Calculated properties

formula  symmetry  case  functional  remark  result  lab value
Mo₂Ga₂C  P6₃/mmc  Zn substituting for Mo, 1 out of 16  DFT (PBEsol)  -  density of states within about 0.4 eV of the Fermi energy 0.384 states/eV per atom  -
WMo₃S₆Te₂  Pm  neutral Mo-site vacancy (site 3 of 3), supercell of 24 atoms  GW (G₀W₀@r2SCAN)  -  theoretical width of the largest electronic gap close to EF 0.801 eV; theoretical HOMO-LUMO energy gap ΔEHL 0.801 eV  -
Au8Zn2Sn  C2/m  (100) surface, 14.1 Å film  DFT (r2SCAN)  -  work function Φ 4.89 eV  -
Co₂AuCu₃Sn₆  P312  -  WC  -  density of states within about 0.4 eV of the Fermi energy 0.536 states/eV per atom  -
Ga₆Al₂P₃As₅  Pm  neutral As-site vacancy (site 2 of 5), 32-atom cell, chemical potentials of the pure elements  hybrid DFT (HSE06)  doubtful: it includes the strain energy of another functional's geometry  energy of formation 4.07 eV  -
Li₂Ba₂ZrS₅  C2/m  -  DFT (PBEsol)  -  theoretical lowest direct band-gap energy E_dir 1.184 eV  -
Au₄In₃Sn₃  P3m1  -  BEEF-vdW  -  density of states within about 0.4 eV of the Fermi energy 0.384 states/eV per atom  -
Ti₄N₂PSb  P-6m2  neutral Sb-on-P antisite defect, supercell of 32 atoms  HISS  -  density of states within about 0.4 eV of the Fermi energy 0.345 states/eV per atom  -
(10-10)-oriented Mn₃Ni surface  P6₃/mmc  8.5 Å thin film  DFT (LDA)  -  theoretical electronic band gap 0.00 eV  -
Sc₈Hf₂Zr  P-1  -  DFT (PBEsol)  doubtful: it relaxed to a cell whose proportions differ from the given one's by over 8%  bulk modulus B0 66 GPa  -
HfMo3S4Te2Se2  Cm  -  DFT (r2SCAN)  -  density of states within about 0.4 eV of the Fermi energy 0.369 states/eV per atom; ΔE_mix vs. Imm2 Hf₂S₂TeSe and Imm2 Mo₂S₂TeSe 27.26 meV/atom  -
2H-WSe₂  P6₃/mmc  Fe substituting for W, 1 out of 8  rVV10  -  ΔE_sub 1.83 eV  -
(110)-oriented Zr₄TiZn surface  P4/mmm  6.5 Å thin film  DFT (PBEsol)  -  work function Φ 3.93 eV  -
Rh₂Co₃  R-3m  -  DFT (PBEsol)  -  V/N 11.9 Å3/atom  -
palmierite-type Ba₃Nb₂O₈  -  Si substituting for O (2-fold site), 1 out of 32  r2SCAN+D3(BJ)-ATM  -  net μ_spin per cell 2 μB; maximum spin magnetic moment on a single atom 0.654 μB  -
MgZn₃S₄  P-43m  Cu substituting for Zn, 1 out of 12  optB88-vdW  -  theoretical width of the largest electronic gap close to EF 2.065 eV; theoretical HOMO-LUMO energy gap ΔEHL 0.000 eV  Zn0.75Mg0.25S (alloy, P63mc): band gap = 3.95 eV (film, 300 K, optical transmission)
Nb8Ni  I4/mmm  -  HSEsol  -  density of states within about 0.2 eV of the Fermi energy 0.732 states/eV per atom  -
TiSe₂  R-3m  sheet, 3 monolayers  rVV10  -  density of states within about 0.2 eV of the Fermi energy 0.305 states/eV per atom  -
Y₄AgZn  P4/mmm  -  HLE17  -  density of states within about 0.2 eV of the Fermi energy 1.286 states/eV per atom  -
Zr₄CoPt  I422  -  DFT (PBEsol)  -  theoretical electronic band gap 0.00 eV  -
(001)-oriented rock-salt YS surface  -  8.2 Å thin film  DFT (LDA)  -  theoretical electronic band gap 0.00 eV  bulk YS (Fm-3m): band gap = 0 eV (a metal, no gap)
(001)-oriented ZrTa₅Mo₆ surface  Immm  20.4 Å thin film  DFT (r2SCAN)  -  work function Φ 4.73 eV  -
La₃Y₂LuO₉  P3m1  neutral Y-site vacancy (site 1 of 2), 30-atom cell, chemical potentials of the pure elements  r2SCAN+D3(BJ)  -  energy of formation 12.47 eV  -
Au₄In  C2/m  neutral interstitial Kr, 30-atom cell, In-rich growth conditions  mBEEF  doubtful: it includes the strain energy of another functional's geometry  energy of formation 4.80 eV  -